Computed values

Within DFT-PBEsol, titanium tritelluride (P4/mmm) (remark: without LO-TO splitting) is found to have a highest optical phonon frequency at Γ of 176 1/cm.

Within DFT-PBEsol, Ba3Al2Ge2 (Immm) (remark: without LO-TO splitting) is found to have a highest optical phonon frequency at Γ of 355 1/cm.

Within DFT-PBEsol, Pb5SO8 (P21/c) (-1% biaxial strain in the (001) plane) (remark: without LO-TO splitting) is found to have a highest optical phonon frequency at Γ of 1067 1/cm.

Within DFT-PBEsol, BaAsF (Cmcm) (remark: without LO-TO splitting) is found to have a highest optical phonon frequency at Γ of 245 1/cm.

Within DFT-PBEsol, HfBi (P213) (remark: without LO-TO splitting) is found to have a highest optical phonon frequency at Γ of 158 1/cm.

Within PET-OMat-S+D3(BJ) (machine-learned potential), HfSn3S8 (P3m1) (remark: without LO-TO splitting) is found to have a highest optical phonon frequency at Γ of 360 1/cm.

Within DFT-PBEsol, 4H-zinc sulphide (P63mc) (uniaxial [0001] strain of +1%) (remark: without LO-TO splitting) is found to have a highest optical phonon frequency at Γ of 335 1/cm. Experiment gives unstrained ZnS (F-43m) a highest zone-centre phonon of 277.5 cm⁻¹ (16 K, Raman scattering).

Zn2Al2SiGeO8F2 (C2) was studied in DFT-PBEsol (remark: without LO-TO splitting), where its highest optical phonon frequency at Γ equals 926 1/cm.

Within rigid-ion Morse (force field), Ca4Sn3O10 (I4/mmm) (remark: without LO-TO splitting) is found to have a highest optical phonon frequency at Γ of 792 1/cm.

C8H4N2Se2 (P21/c) (at 1.5 GPa) was studied in r²SCAN+D3(BJ) (remark: without LO-TO splitting), where its highest optical phonon frequency at Γ equals 3226 1/cm.

Within EAM (force field), Mg2PtAl (P63/mmc) (remark: without LO-TO splitting) is found to have a highest optical phonon frequency at Γ of 288 1/cm.

Ru2NiGeSi2 (P4/mmm) was studied in optB86b-vdW (remark: without LO-TO splitting), where its highest optical phonon frequency at Γ equals 394 1/cm.

CaPd3Ge (Imma) was studied in DFT-PBEsol (remark: without LO-TO splitting), where its highest optical phonon frequency at Γ equals 293 1/cm.

Within DFT (r2SCAN), K2BiSbO4 (C2) (remark: without LO-TO splitting) is found to have a highest optical phonon frequency at Γ of 608 1/cm.

TaW2SiMo2 (I4/mmm) was studied in PET-OMat-S (machine-learned potential) (remark: without LO-TO splitting), where its highest optical phonon frequency at Γ equals 266 1/cm.

Ti5Ru7 (P-3m1) was studied in SevenNet-l3i5 (machine-learned potential) (remark: without LO-TO splitting), where its highest optical phonon frequency at Γ equals 341 1/cm.

Within PET-MAD-S 1.6 (machine-learned potential), Si (Ia-3) (remark: without LO-TO splitting) is found to have a highest optical phonon frequency at Γ of 454 1/cm. Experimentally, Si (Fd-3m) has a highest zone-centre phonon of 520 cm⁻¹ (Raman scattering).

Within DFT-PBEsol, Li3SO4F (P-43m) (remark: without LO-TO splitting) is found to have a highest optical phonon frequency at Γ of 1088 1/cm.

Within PET-OMat-S (machine-learned potential), Co3Pd5 (P4/mmm) (remark: without LO-TO splitting) is found to have a highest optical phonon frequency at Γ of 230 1/cm.

Within DFT (r2SCAN), Hg2Zn4SeTe5 (P3m1) (remark: without LO-TO splitting) is found to have a highest optical phonon frequency at Γ of 219 1/cm.

C10H4Br2N4S4 (P21/c) was studied in PET-OMat-S+D3(BJ) (machine-learned potential) (remark: doubtful: it relaxed to a cell whose proportions differ from the given one's by over 8%; without LO-TO splitting), where its highest optical phonon frequency at Γ equals 3164 1/cm.

Within rigid-ion Morse (force field), Mg2SiGeO6 (C2/m) (remark: without LO-TO splitting) is found to have a highest optical phonon frequency at Γ of 877 1/cm.

CrPd6Au2 (C2/m) was studied in MACE-MPA-0 (machine-learned potential) (remark: without LO-TO splitting), where its highest optical phonon frequency at Γ equals 176 1/cm.

Within PET-OMat-S (machine-learned potential), InSc2BSb4 (P-4m2) (remark: without LO-TO splitting) is found to have a highest optical phonon frequency at Γ of 452 1/cm.